At the r2SCAN level, AgSn2 (space group Pnnm) shows a density of states within about 0.2 eV of the Fermi level of 0.386 states/eV per atom.
At the HSE06 level, SnMn2S6 (space group P-3m1) shows a computed band gap of 0.17 eV.
At the PBEsol level, tetragonal MgAg2SnSe4 (space group I-4) (remark: doubtful) shows a lattice thermal conductivity across the c axis at 300 K of 0.830 W/(m K).
At the r2SCAN level, orthorhombic CaBiN (space group Pmmn) (remark: doubtful) shows a density of states within about 0.2 eV of the Fermi level of 0.086 states/eV per atom.
According to PBEsol, rhombohedral ordered ZrW0.5Mo1.5 (space group R-3m) has a density of states within about 0.2 eV of the Fermi level of 0.527 states/eV per atom, a shear modulus (Hill average) of 69.53 GPa, a Young's modulus (Hill average) of 187.9 GPa, an elastic constant C11 of 302.3 GPa, an elastic constant C12 of 164.0 GPa and an elastic constant C13 of 160.7 GPa.
At the PBEsol level, AgAlSe2 (space group P3m1) (-1% biaxial strain in the (0001) plane) shows a volume of 20.6 Å³ per atom. When unstrained AgAlSe2 (I-42d) is measured, the volume is 23.83 Å³/atom (diffraction).
At the G0W0+BSE level, cubic Zr3GeO8 (space group P-43m) shows a binding energy of the lowest direct exciton of 0.796 eV, an energy of the lowest bright exciton of 4.987 eV and a refractive index at 589 nm with excitons of 2.240.
According to r2SCAN, orthorhombic TaNbFe (space group Imma) has a density of states within about 0.2 eV of the Fermi level of 0.929 states/eV per atom.
At the PBEsol level, trigonal LaY2LuO6 (space group P3m1) shows a volume of 13.7 Å³ per atom.
According to r2SCAN, cubic Ni5Al3 (space group Im-3m) has a lowest optical phonon at the zone centre (negative if imaginary) of -39.14 cm⁻¹.
According to OFR2, trigonal Ga2AlBSb4 (space group P3m1) ((0001)-plane biaxial strain: +1%) has a density of states within about 0.2 eV of the Fermi level of 0.044 states/eV per atom, an energy relative to the unstrained cell of 1.711 meV/atom and a mean in-plane stress, positive in tension of 1.252 GPa.
At the HSE06 level, trigonal FrLi3S2 (space group P-3m1) ((10-10)-plane biaxial strain: -1%) shows a computed smallest direct gap of 3.704 eV.
At the OFR2 level, tetragonal LaPdGe2Si (space group I4mm) ((100)-plane biaxial strain: +1%) shows a density of states within about 0.2 eV of the Fermi level of 0.255 states/eV per atom and a mean in-plane stress, positive in tension of 1.036 GPa.
According to PBEsol, hexagonal Y2CN2O2 (space group P63/mmc) (uniaxial strain ε = +1.5% along [0001]) has a lowest optical phonon at the zone centre (negative if imaginary) of 28.57 cm⁻¹, a mean electronic relative permittivity of 4.120, a long-wavelength refractive index (mean over directions) of 2.030 and a birefringence (extraordinary less ordinary index) of 0.315.
At the PBEsol level, rhombohedral magnesium selenide (space group R3m) shows a computed band gap of 2.52 eV. When MgSe (zincblende, F-43m) is measured, the band gap is 4.0 eV.
At the PET-OMat-S (machine-learned potential) level, CaPd2Zn2 (space group I4/mmm) shows a lowest optical phonon at the zone centre (negative if imaginary) of 78.24 cm⁻¹.
At the HSE12s+SOC level, tetragonal ZnMg2 (space group I4/mcm) shows a volume of 20.3 Å³ per atom.
At the LDA level, trigonal Cu2HfAs2 (space group P-3m1) shows a density of states within about 0.2 eV of the Fermi level of 0.157 states/eV per atom.
At the r2SCAN level, V2Pt3 (space group I4/mmm) shows a volume of 14.3 Å³ per atom.
According to PET-OMat-S (machine-learned potential), cubic ZnSn2 (space group Fm-3m) has a formation energy of 0.03 eV per atom.
According to PBEsol, monoclinic GdSiO (space group C2/m) has a transverse speed of sound in a polycrystal of 3.197 km/s and an elastic Debye temperature of 408.0 K.
According to LDA, trigonal ZrHfS3Te (space group P3m1) ((0001)-plane biaxial strain: +0.5%) has a volume of 23.3 Å³ per atom.
At the HSE06 level, orthorhombic gallium(II) oxide (space group Imm2) shows a computed band gap of 2.81 eV.
At the evGW0@r2SCAN level, Ba2SrCdS4 (space group Cmmm) shows a computed smallest direct gap of 2.745 eV.
At the PBEsol+DMFT level, trigonal Sn2TiS2Se4 (space group P-3m1) ((0001)-plane biaxial strain: +3%) shows a largest lasting moment of a d shell in the paramagnet of 0.044 μB and a largest instantaneous moment of a d shell of 1.399 μB.
At the evGW0@r2SCAN level, tetragonal zirconium orthogermanate (space group I41md) shows a computed band gap of 4.16 eV.
At the M06-SX level, B2PSb (space group R3m) (+1% uniaxial strain along [11-20]) shows a computed band gap of 0.79 eV.
According to HISS, tetragonal InGa2Sb3 (space group I-4m2) has a computed band gap of 0.72 eV.
At the r2SCAN+D3(BJ)-ATM level, hexagonal KInO2 (space group P63/mmc) shows a lowest optical phonon at the zone centre (negative if imaginary) of 55.44 cm⁻¹, a mean electronic relative permittivity of 3.597, a long-wavelength refractive index (mean over directions) of 1.897 and a birefringence (extraordinary less ordinary index) of -0.161.
According to OFR2, trigonal ordered Ge0.125Si0.875 (space group P3m1) (-1.5% biaxial strain parallel to (10-10), zero out-of-plane strain) has an energy relative to the unstrained cell of 7.275 meV/atom and a mean in-plane stress, positive in tension of -3.760 GPa.
At the PBEsol+DMFT level, rhombohedral Sc2MoGa3 (space group R-3m) shows a largest lasting moment of a d shell in the paramagnet of 0.187 μB, a largest instantaneous moment of a d shell of 1.787 μB and a mass enhancement of the quasiparticles of 1.054.
At the r2SCAN level, Sc4Pd3PtZn2 (space group Cm) shows a density of 7.618 g/cm³, a mean distance to the nearest neighbour of 2.624 Å, a lattice constant a of 6.977 Å, a lattice constant b of 7.654 Å, a lattice constant c of 6.979 Å and a β of the conventional cell of 105.2 °.